fluorapatite (Ca$_{5}$(PO$_{4}$)$_{3}$F) by r2SCAN+D4 → calculated least direct gap 6.51 eV
rock-salt LiF by r2SCAN+D4 → longitudinal speed of sound 7.59 km/s, transverse speed of sound 4.65 km/s, Debye temperature 766 K; vs experiment: longitudinal speed of sound = 7.323 km/s (isotropic speed), transverse speed of sound = 4.285 km/s (rock salt, 297 K, adiabatic, Hill average from single-crystal constants, resonance), Debye temperature = 732 K (measured at about half the Debye temperature)
tetragonal BaMn$_{2}$Sb$_{2}$ [I4/mmm, No. 139] by LAK → volume 30 Å³/atom
IrO2 [P42/mnm] by optB88-vdW → volume 11 Å³/atom; vs experiment: volume = 10.68 Å³/atom (diffraction)